crystal	symmetry	system	experimental value	theory	result
orthorhombic Cu2GeS2Se2Zn(110)	Pmn2_1	-	-	DFT (r2SCAN)	specific surface energy 0.30 J m⁻²
monoclinic Bi2MgS4	C2/m	Pb(Bi) defect	-	the study of a defect (r²SCAN+rVV10, against HSE06's band edges)	defect formation energy for a midgap Fermi level, minimized over the allowed atomic chemical potentials 0.25 eV
orthorhombic Lu2S4Sr	Cmcm	-	-	hybrid DFT (HSE06)	computed smallest valence-to-conduction band separation at the same k-point 2.58 eV; computed electronic band gap E_g with SOC included 2.17 eV
trigonal Bi2PdRh	P-3m1	-	-	r²SCAN+rVV10	formation enthalpy -0.24 eV/atom
triclinic Cu2Nd3O28PS3Te4Ti	P1	-	-	r²SCAN+U	volume 13.8 Å3/atom
GdSc15O24	P1	-	-	hybrid DFT (HSE06)	computed smallest valence-to-conduction band separation at the same k-point 4.91 eV
orthorhombic Al2BInO6	Pnma	-	-	DFT (r2SCAN)	formation enthalpy -2.74 eV/atom
tetragonal Ba5O18Ta6	P4/mmm	-	-	DFT (r2SCAN)	net magnetic moment μ 0.00 μB per atom
hexagonal vanadium diboride	-	-	-	revTPSS	net magnetic moment μ 0.00 μB per atom
hexagonal MgO6PtTe	P6_322	-	-	hybrid DFT (HSE06)	computed smallest valence-to-conduction band separation at the same k-point 4.28 eV
(NH4)4KMgZn6In2F21	P1	-	-	hybrid DFT (HSE06)	computed VBM–CBM gap 4.69 eV
orthorhombic Hf3NZr6	Cmc2_1	-	-	DFT (r2SCAN)	volume 21.2 Å3/atom
tetragonal Al4FeMn3	P4/mmm	-	-	DFT (r2SCAN)	bulk modulus 105 GPa
rhombohedral Be2C3Ti2	R-3m	-	-	DFT (r2SCAN)	density ρ 4.08 g cm⁻³; E_compound − E_competing phases 9 meV/atom; cohesive energy (E_coh) 6.36 eV/atom; DOS at the Fermi level 0.11 per eV per atom
hexagonal La3O7V	P6_3	Ca(La) defect	-	the study of a defect (r²SCAN, against HSE06's band edges, with one trapped carrier's self-interaction removed)	formation energy of the dopant with the Fermi level at midgap 0.58 eV
rhombohedral AsCu3MoSe3	R3m	-	-	DFT (r2SCAN)	r2SCAN electronic dielectric constant 8.65
monoclinic Al4Nb10Zn(010)	P2/m	-	-	DFT (r2SCAN)	specific surface energy 2.32 J m⁻²
monoclinic C5OZr6	C2/m	slab: large	-	RPBE	adsorption energy of atomic hydrogen at the GGA-RPBE level -0.15 eV
monoclinic O6ScTi8(201)	P2/c	-	-	DFT (r2SCAN)	specific surface energy 1.78 J m⁻²
Al2Si2O7	P21/c	(010) surface	-	DFT (r2SCAN)	specific surface energy 1.47 J m⁻²
monoclinic CuN2Se2Zr2	P2/m	-	-	DFT-PBEsol	density ρ 6.34 g cm⁻³; E_compound − E_competing phases 85 meV/atom; DOS at the Fermi level 0.36 per eV per atom
Ni3Cu6Ag2Au2Al6	I4/mmm	(001) surface, no spin	-	DFT (r2SCAN)	specific surface energy 0.93 J m⁻²
tetragonal AsNiRh(112)	P4/nmm	ISPIN = 1	-	r²SCAN+rVV10	specific surface energy 1.91 J m⁻²
orthorhombic GaInO3	Pna2_1	-	-	DFT (LDA)	net magnetic moment μ 0.00 μB per atom
CsNa2TlSiO4	Ima2	-	-	r²SCAN+rVV10	computed smallest valence-to-conduction band separation at the same k-point 3.88 eV
Ba2EuZn2	Cmcm	-	-	DFT (r2SCAN)	net magnetic moment μ 0.00 μB per atom
triclinic B8Ga23GdN32(12-1)	P1	-	-	DFT (r2SCAN)	specific surface energy 1.57 J m⁻²
hexagonal BRe	P-6m2	-	-	DFT (r2SCAN)	net magnetic moment μ 0.00 μB per atom
cubic O4Sc2Zn	Fd-3m	-	-	r²SCAN0	net magnetic moment μ 0.00 μB per atom
Bi2MgSe4	P4122	-	-	DFT (r2SCAN)	donor level depth E_C − E_D (hydrogenic model) 1.6 meV; a_B* of a hydrogen-like donor 63.1 Å; hydrogenic acceptor level depth E_A − E_V 3.0 meV; effective Bohr radius of a hydrogenic acceptor 34.9 Å; ε_static (point-charge screening) 69.2
tetragonal BaMoS4	I4_1/a	-	-	vdW-DF3-opt2	density ρ 3.62 g cm⁻³; E_compound − E_competing phases 207 meV/atom
BN	Fmm2	-	BN (hexagonal (layered), P63/mmc): smallest direct gap 6.42 eV (film, 300 K, photocurrent excitation spectroscopy)	hybrid DFT (HSE06)	computed smallest valence-to-conduction band separation at the same k-point 5.92 eV